Simulation summary

With GGA-PBEsol, we obtain for Al$_{4}$Ir$_{5}$RuMo$_{2}$ in I4/mmm (+0.8% uniaxial deformation along [100]) (remark: without LO-TO splitting) a highest zone-center phonon frequency of 386 cm-1.
With HSE, we obtain for Mo$_{2}$Nb in Cmcm (remark: without LO-TO splitting) a highest zone-center phonon frequency of 271 cm-1.
Calculations on MgHfO$_{3}$ (magnesium hafnate) in C2/m with SevenNet-0+D3(BJ) (machine-learned potential) yield a formation energy of -3.13 eV/atom.
With HSE, we obtain for L12 Fe$_{3}$Ge (ε$_{biax}$ = -1.6% in the (001) plane) (remark: without LO-TO splitting) a highest zone-center phonon frequency of 295 cm-1.
With GGA-PBEsol, we obtain for Au$_{2}$K$_{6}$Se$_{3}$S in R3 a formation energy of -0.94 eV/atom.
With r²SCAN, we obtain for Si5GeP8 in Cc a mean electron effective mass of 0.44 m_e.
Calculations on Ca$_{6}$Te$_{2}$S$_{3}$Se in C2 with PET-OMat-S (machine-learned potential) yield a volume of 27.0 Å³/atom.
With HSE, we obtain for Sn2Sb2Te2Se3 in Cm a volume of 30.5 Å³/atom.
With r2SCAN+SOC, we obtain for NdHI$_{2}$ in P6$_{3}$/mmc ([11$\bar{2}$0]–[0001] shear strain: +1.5%) a net magnetic moment of 0.75 μB/atom.
Calculations on Sn$_{2}$BaTl$_{2}$Te$_{4}$ in C2/m with DD-RSH-CAM yield a calculated band gap of 0.66 eV.
In experiments on unstrained Ca3SiO (Imma), the band gap is 0.87 eV (powder, diffuse reflectance). Calculations on Ca$_{3}$SiO in Imma ((001) biaxial strain, ε$_{∥}$ = +2%, ε$_{⊥}$ = 0) with HSE yield a calculated smallest direct gap of 0.617 eV, an energy relative to the unstrained cell of 7.957 meV/atom and a mean in-plane stress, positive in tension of 2.920 GPa.
Calculations on chalcopyrite zinc silicon nitride (external pressure of 15 GPa) with GGA-PBEsol yield a calculated band gap of 3.25 eV.
Calculations on C40 vanadium disilicide in P6$_{2}$22 ([11$\bar{2}$0]–[1$\bar{1}$00] shear strain: +2.25%) with GGA-PBEsol (remark: without LO-TO splitting) yield a highest zone-center phonon frequency of 428 cm-1.
Calculations on EuCsS$_{2}$ in P6$_{3}$/mmc with PBEsol+SOC yield a net magnetic moment of 1.49 μB/atom.
With DFT-LDA, we obtain for Mg$_{5}$S$_{3}$SeTe in Imm2 (external pressure of 0.5 GPa) a calculated smallest direct gap of 2.063 eV.
Calculations on Al$_{3}$B$_{2}$As$_{5}$ in R3m with GGA-PBEsol yield a lowest optical phonon at the zone centre (negative if imaginary) of 49.21 cm⁻¹.
With rMS-RPBEl, we obtain for Nb$_{2}$VCN$_{2}$ in Amm2 (remark: doubtful: it includes the strain energy of another functional's geometry) a formation energy of -0.72 eV/atom.
Calculations on TaVGa in Imma (+0.5% biaxial strain in the (100) plane) with GGA-PBEsol (remark: without LO-TO splitting) yield a highest zone-center phonon frequency of 402 cm-1.
With GGA-PBEsol, we obtain for AgPdC$_{2}$ in P6$_{3}$/mmc an elastic constant C33 of 450.0 GPa, an elastic constant C44 of 28.17 GPa, a Poisson's ratio (Hill average) of 0.398, a longitudinal speed of sound in a polycrystal of 5.190 km/s, a transverse speed of sound in a polycrystal of 2.141 km/s and an elastic Debye temperature of 312.4 K.
With r²SCAN, we obtain for Mo$_{4}$W$_{2}$TaTi in P4/mmm a phonon-limited resistivity at 300 K of 5.1 μΩ cm.
Calculations on L12 Pt$_{3}$Hf with r²SCAN (remark: without LO-TO splitting) yield a highest zone-center phonon frequency of 165 cm-1.
With GGA-PBEsol, we obtain for ZnPdAuMg in F$\bar{4}$3m a volume of 15.3 Å³/atom.
Calculations on Ca$_{2}$Cs$_{4}$TeS$_{3}$ in Cm with HSE yield a mean distance from Te to its 2 nearest neighbours of 3.078 Å and a mean distance from S to its 2 nearest neighbours of 2.715 Å.
With r2SCAN+D4, we obtain for NaCsPH in P3m1 (external pressure of 1 GPa) a calculated smallest direct gap of 1.844 eV.
Calculations on YRh3B2 in P6/mmm with r²SCAN yield a density of states within about 0.2 eV of the Fermi level of 0.375 states/eV per atom, a Drude plasma energy (mean over directions) of 4.971 eV, a Drude plasma energy (in the basal plane) of 2.909 eV, a Drude plasma energy (along c) of 7.563 eV, a resistivity times mean free path, ρλ (mean over directions) of 12.49 10⁻¹⁶ Ω m² and a resistivity times mean free path, ρλ (in the basal plane) of 29.94 10⁻¹⁶ Ω m².
Calculations on Pb$_{5}$SSe$_{2}$Te$_{2}$ in R3m with PBE0 yield a calculated band gap of 1.46 eV.
With HSE, we obtain for TiHf$_{2}$Hg in P4/mmm a density of states within about 0.2 eV of the Fermi level of 0.661 states/eV per atom and a mean Fermi velocity of 3.045 10⁵ m/s.
Calculations on TiV4W in F-43m (-2% biaxial strain in the (001) plane) with SevenNet-l3i5 (machine-learned potential) yield a lowest optical phonon at the zone centre (negative if imaginary) of 111.3 cm⁻¹.
Measurements on MnCoNiSn (F-43m) find a saturation moment per atom of 1.2 μB (5 K, magnetisation isotherm to 50 kOe). With MS-PBEl, we obtain for quaternary Heusler MnCoNiSn in F-43m a net magnetic moment of 1.48 μB/atom.
With HSE, we obtain for Sn$_{2}$Au in R$\bar{3}$m ([11$\bar{2}$0]–[0001] shear strain: +0.75%) (remark: without LO-TO splitting) a highest zone-center phonon frequency of 104 cm-1.
With RS-DDH, we obtain for C$_{2}$N$_{2}$ (cyanogen) in Pbca (external pressure of 1 GPa) a calculated band gap of 8.06 eV.
Calculations on Si2N2O in Cmc21 (-1.5% biaxial strain in the (010) plane) with PET-OMAD-S (machine-learned potential) yield a mean lattice thermal conductivity at 300 K of 63.49 W/(m K) and a mean lattice thermal conductivity at 300 K with a single isotope of each element of 64.36 W/(m K).